Simulation summary

| compound | space group | system | lab value | functional | volume [Å³ per atom] |
|---|---|---|---|---|---|
| NaYBi | I4/mmm | -1.5% biaxial strain in the (001) plane | - | PBE | 28.9 |
| Ag6GaBi | Pmm2 | -2.25% biaxial strain in the (001) plane | - | PBE | 19.5 |
| ordered Hg0.25Zn0.75Ba0.5Ca0.5O2 | P4/mmm | +1.6% uniaxial strain along [100] | - | PET-OMAD-S (machine-learned potential) | 15.1 |
| ZrTiSi4 | F222 | -1.6% biaxial strain in the (010) plane | - | PBE | 15.1 |
| Pd2PtCo3O6 | C2/m | -0.75% biaxial strain in the (010) plane | - | PET-OMAD-S (machine-learned potential) | 10.0 |
| ordered ZnSn0.5Si0.5O3 | P21/c | - | - | r2SCAN | 9.6 |
| NaCl-type gallium arsenide | - | - | GaAs (F-43m): volume = 22.59 Å³/atom (diffraction) | rSCAN | 18.9 |
| Ba2LaSbO6 | C2/m | - | - | r2SCAN | 16.2 |
| ordered Ga1.5Al0.5O3 | Cm | +1% biaxial strain in the (001) plane | - | PET-MAD-S 1.6 (machine-learned potential) | 10.3 |
| CSi9 | R3m | - | - | PET-OMat-S (machine-learned potential) | 18.4 |
| DyFe6Ni6B6 | C2/m | - | - | PBE | 10.1 |
| Ga2S2Se | Imm2 | - | - | PBEsol | 22.1 |